Task: estimate the r2SCAN+rVV10 result for K2Ir8BeAl5Ge2 in I4/mmm.
Answer: average volume per atom 16.5 Å³/atom

Q: What does r2SCAN meta-GGA give for Cu4Pd12S7 in I-43m?
A: The average volume per atom is 15.2 Å³/atom.

Q: What does r2SCAN meta-GGA give for CsCu6O8 in P4/m?
A: The average volume per atom is 13.4 Å³/atom.

Q: What does r2SCAN+rVV10 give for zinc aluminate spinel in Fd-3m?
A: The average volume per atom is 9.4 Å³/atom.
When ZnAl2O4 (Fd-3m) is measured, the volume is 9.46 Å³/atom (diffraction).

Q: What does r2SCAN meta-GGA give for MgAl7Sb8 in F-43m?
A: The average volume per atom is 30.0 Å³/atom.

Q: What does DFT (PBEsol) give for RbHf3N4 in P63mc?
A: The average volume per atom is 13.4 Å³/atom.

Q: What does r2SCAN meta-GGA give for W2Tc6ZnSi15 in I4mm?
A: The average volume per atom is 13.1 Å³/atom.

Q: What does r2SCAN meta-GGA give for La2Rh3Al in R-3m?
A: The average volume per atom is 19.2 Å³/atom.

Task: estimate the r2SCAN+rVV10 result for CO2 in Pa-3.
Answer: average volume per atom 13.4 Å³/atom
Measurements on it find a volume of 14.82 Å³/atom (150 K, diffraction).

Task: estimate the r2SCAN meta-GGA result for Au2In2Sn in P63/mmc.
Answer: average volume per atom 23.4 Å³/atom

Q: What does r2SCAN meta-GGA give for PdCu3In2 in P-3m1?
A: The average volume per atom is 15.2 Å³/atom.

Task: estimate the r2SCAN meta-GGA result for K2Sc12Ge3P2S10 in C2/m.
Answer: average volume per atom 21.5 Å³/atom